First-principles data

Cu9NiPt2 [P4/mmm, no. 123], +3.6% shear, axes [001] and [100] by rSCAN => computed bandgap energy 0.0 eV
Ge3Si3N8 [C2], -3% biaxial strain in the (001) plane by HSE06@PBE => computed bandgap energy 4.6 eV
cubic TiS2, biaxially strained by +0.75% in the (001) plane by DFT (PBE) => computed bandgap energy 0.0 eV [experiment: TiS2 (P-3m1): band gap 0.3 eV (give or take 0.1, an indirect gap, at an unstated temperature, by angle-resolved photoemission, on a nearly stoichiometric sample)]
In4CdMgSe8 [F-43m, no. 216] by HSE06@PBE => computed bandgap energy 1.2 eV
WSSe, two-dimensional crystal, ε_biax = +3% in plane by PBE0@PBE => computed bandgap energy 2.4 eV
InScO3 [R3c, no. 161] by PBE0 => computed bandgap energy 4.9 eV
MgAg2C2O6 [R-3, no. 148] by hybrid DFT (HSE06) => computed bandgap energy 3.2 eV
MgZnSe2 [Pmn21] by DFT (PBEsol) => computed bandgap energy 1.8 eV
CoPt2NiAl4 [I4mm], +2% biaxial strain in the (001) plane by DFT-LDA => computed bandgap energy 0.0 eV
Hg4S2TeSe [P-4m2], +1.2% biaxial strain in the (110) plane by DFT (PBEsol) => computed bandgap energy 0.0 eV
TaAlO4 [P-4m2, no. 115], pressurized to 4 GPa by DFT (r2SCAN) => computed bandgap energy 3.5 eV
CuAu-ordered GaAlAs2 [P-4m2] by HSE06@PBE => computed bandgap energy 1.9 eV
CHfSiO6 [P1], +3% biaxial strain in the (100) plane by HSE06@PBE => computed bandgap energy 6.7 eV
Ge3Si [Pmn2_1, no. 31], -0.75% [001] uniaxial strain by DFT (PBE) (remark: doubtful: the gap is so narrow that the bands may be crossed or inverted) => computed bandgap energy 0.1 eV
ZnSbAsO [P4/nmm, no. 129], pressurized to 3 GPa by DFT (PBEsol) => computed bandgap energy 0.0 eV
RbBr2I [P4/mmm, no. 123] by hybrid DFT (HSE06) => computed bandgap energy 1.6 eV